DFT results

- TlDyTe4 (P4/nbm), (001) surface: band alignment in G0W0 (on r2SCAN's bands) (remark: 4f levels left out) ionisation energy by G0W0 4.10 eV, electron affinity by G0W0 3.35 eV
- kusachiite (copper bismuth oxide): r2SCAN+U calculated band gap 1.81 eV [expt.: optical gap 1.76 eV (UV-vis absorption edge)]
- HfMoNb₂ (F4̄3m, cubic), (110) surface plane: r²SCAN work function 4.39 eV
- Cd3BeTe4 (I-42m): G0W0@r2SCAN calculated band gap by G0W0 2.33 eV
- Gd₂O₄Sr (Pnma, orthorhombic), interstitial Co atom (Coᵢ): r²SCAN binding energy of one added Co atom -4.09 eV, volume that one added Co atom takes up 21.1 Å³, change of the cell's net moment with one Co atom added 1 μB
- 3R-copper gallium oxide: r²SCAN volume 10.9 Å³ per atom [expt.: volume 11.32 Å³/atom (diffraction)]
- CaO₆Sr₂W (P2₁/c, monoclinic): r2SCAN+U net moment 0.00 μB per atom
- gurimite (barium orthovanadate): r2SCAN, averaged at 300 K, over all directions mean hole mass 3.72 mₑ
- CsO₂Sb (C2/c, monoclinic): r²SCAN net moment 0.00 μB per atom
- CuPSe (Pnma, orthorhombic), (011) surface plane: RPBE adsorption energy of O by RPBE 0.15 eV
- Co₂FeGa₃ (P4/mmm, tetragonal): r²SCAN net moment 0.00 μB per atom
- Li2TaNbO6 (R3): HSE06 calculated least direct gap 5.16 eV, calculated band gap with spin-orbit coupling 5.05 eV
- BiOS (Cmce): rev-vdW-DF2 volume 18.4 Å³ per atom
- CrTiSe4 (P2/m): r²SCAN net moment 0.40 μB per atom
- DyAu2Si2 (I4/mmm): r²SCAN (remark: 4f moments left out) net moment 0.00 μB per atom
- L12 Rh₃Ta (Pm3̄m, cubic): r²SCAN density 14.10 g/cm³, cohesive energy 6.69 eV/atom, states at Fermi level 0.466 per eV per atom
- Hf6Zn6N (Fd-3m): r²SCAN (remark: the magnetic order is undecided) net moment 0.10 μB per atom
- O₇Pb₂Tb₂ (Fd3̄m, cubic): G0W0@r2SCAN (remark: 4f levels left out) calculated band gap by G0W0 2.51 eV
- As₂BaNi (Cmcm, orthorhombic), (010) surface plane: r²SCAN adsorption energy of H by r2SCAN -0.701 eV, adsorption energy of CO by r2SCAN -2.00 eV, adsorption energy of H less that of CO by r2SCAN 1.30 eV
- AlC₂Cr₄Ga (P6̄m2, hexagonal): r²SCAN net moment 0.00 μB per atom
- Ag₂CuFeO₄ (P2/m, monoclinic): r2SCAN+U shear modulus 40 GPa, Young's modulus 110 GPa
- AgAl₂CuTe₄ (I4̄, tetragonal): r²SCAN density 5.26 g/cm³, energy above competing phases 7 meV/atom, cohesive energy 3.30 eV/atom
- silicon disulfide (P6₃mc, hexagonal), (0001) surface plane: r2SCAN+rVV10 semilocal electron affinity 5.15 eV, semilocal ionisation energy 6.67 eV
- Sr4GeN4 (C2/c): r²SCAN density 4.86 g/cm³, energy above competing phases 24 meV/atom, cohesive energy 4.11 eV/atom